First-principles data

| compound | symmetry | theory | cell volume per atom [Å³ per atom] | observed |
|---|---|---|---|---|
| orthorhombic VF5 (vanadium fluoride) | C222_1 | r2SCAN+U | 13.4 | VF5 (Pnma): volume = 14.16 Å³/atom (diffraction) |
| hexagonal PaRhAs (protactinium rhodium arsenide) | P6_3/mmc | r2SCAN | 19.6 | - |